DFT results

| compound | symmetry | system | functional | remark | result | measured |
|---|---|---|---|---|---|---|
| hexagonal WSTe | P-6m2, hexagonal | point defect S_{Te}[0], under -1.2% of biaxial strain in the (0001) plane, 24-atom cell | HSE06 | - | theoretical HOMO-LUMO gap 0.152 eV | - |
| orthorhombic MoPt2Si3 | Pmc2_1, orthorhombic | - | r2SCAN | - | DOS within ~0.4 eV of E_F 0.203 states/eV per atom | - |
| delafossite AuAlO2 | R-3m, rhombohedral | (11-20) surface, 5.8 Å film | PBEsol | - | valence band maximum below the vacuum level 4.8 eV | - |
| hexagonal NbW2MoSe8 | P-6m2, hexagonal | point defect Se_{W}[0], 36-atom cell, from the pure elements | optB88-vdW | doubtful: it includes the strain energy of another functional's geometry | energy of formation 4.4 eV | - |
| TiRh | P-6m2 | (11-20) surface, 7.1 Å film | PBE | doubtful: it includes the strain energy of another functional's geometry | specific surface energy 1.7 J/m2 | - |
| rhombohedral Mg3Zn2O5 | R-3m, rhombohedral | point defect P_{O} (next to 3 Mg and 3 Zn), 1 in 20 | PBEsol | - | lattice parameter along the a axis 3.030 Å; unit-cell parameter c 37.49 Å; average nearest-neighbor distance at the 6-coordinate dopant site 2.319 Å; atomic volume change ΔΩ/Ω_0 4.549 % | - |
| AgAlTe2 | Pm | Cd substituting for Ag (site 3 of 4), 25% Cd | PBE | - | DOS within ~0.4 eV of E_F 0.467 states/eV per atom | - |
| monoclinic NbWMo2S8 | Pm, monoclinic | - | PBE+D3(BJ) | - | lattice parameter along the a axis 6.954 Å; lattice parameter b 3.201 Å; unit-cell parameter c 9.450 Å; D_calc 5.760 g/cm^3; mean distance to the closest neighbouring atom 2.404 Å; lattice parameter β (conventional cell) 96.41 ° | - |
| cubic palladium | Fm-3m, cubic | (111) surface, 13.4 Å film | PW91 | - | E_vac − E_F 5.3 eV | work function = 5.55 eV ((111) face) |
| CdZn2SSe2 | Cm | - | HSE06@PBE | - | theoretical band gap 1.9 eV | - |
| Nb2AsP | Imm2 | (010) surface, 6.8 Å film | PW91 | - | E_vac − E_F 4.6 eV | - |
| vacancy-ordered double perovskite cesium tin(IV) iodide | - | (111) surface, 6.7 Å film | r2SCAN | - | theoretical minimum vertical band gap 0.890 eV | - |
| orthorhombic VWN2 | Pmm2, orthorhombic | - | r2SCAN | - | DOS within ~0.4 eV of E_F 0.444 states/eV per atom | - |
| HfZrN2 | I41/amd | - | vdW-DF-cx | doubtful: it includes the strain energy of another functional's geometry | formation enthalpy -2.2 eV/atom | - |
| alpha-tungsten disilicide | - | (110) surface, 4.5 Å film | LDA | - | DOS within ~0.2 eV of E_F 0.707 states/eV per atom | - |
| monoclinic Ti2SiO6 | C2, monoclinic | - | PBEsol | - | static dielectric constant 7 | - |